First-principles data

InBiO₄ in Cmcm
functional: r²SCAN
calculated bandgap: 0.47 eV

Li2GaO2F in P-3m1
functional: HSE
calculated smallest direct gap: 6.506 eV

Mg2CdZn3O6 in P3m1, -0.8% biaxial strain in the (10-10) plane
functional: GGA-PBEsol
calculated smallest direct gap: 1.337 eV

NbPt in Pmma
functional: r²SCAN+D3(BJ)
calculated bandgap: 0.00 eV
lab value: NbPt (phase not stated): band gap 0 eV (a metal, no gap)

Ba₂HoSbO₆ in Fm3̄m, -3% equibiaxial strain in (001)
functional: HSE
remark: not the ground state
highest spin moment of any atom: 3.932 Bohr magnetons

monoclinic indium tantalate, strained +4.5% in shear between [100] and [010]
functional: r²SCAN
static ε_r: 17.0

KNaTiF₆ in P312, +2% equibiaxial strain in (101̄0)
functional: PET-OMat-S (machine-learned potential)
average volume per atom: 17.7 A^3/atom

magnesium molybdate (MgMoO₄) in I4₁/a
functional: G0W0+BSE
binding energy E_b of the lowest-energy direct exciton: 0.972 eV
refractive index at 589 nm including excitonic effects: 2.127
lab value: MgMoO4 (C2/m): refractive index 1.83 (powder, at 589 nm, middle principal value, grain immersion in white light)

SiSn in P63mc, -1.5% biaxial strain in the (0001) plane, other dimensions held
functional: GFN1-xTB (tight binding)
lowest optical phonon frequency at Γ (imaginary shown as negative): 16.31 cm⁻¹

Ru₃ZnAl₄ in Pmmm
functional: HSE
N(E) within ~0.2 eV of E_F: 0.250 states/eV per atom

MgO2 in Pa-3, -3% biaxial strain in the (001) plane
functional: GGA-PBEsol
remark: without LO-TO splitting
top zone-centre optical mode: 925 cm⁻¹

RuPtCoNi₅ in P4/mmm
functional: GGA-PBEsol
N(E) within ~0.2 eV of E_F: 1.515 states/eV per atom
spin polarisation in the vicinity of the Fermi level: -12.05 %
Hill shear modulus: 112.0 GPa
VRH Young's modulus: 291.4 GPa
elastic tensor component C11: 344.2 GPa
elastic tensor component C12: 192.6 GPa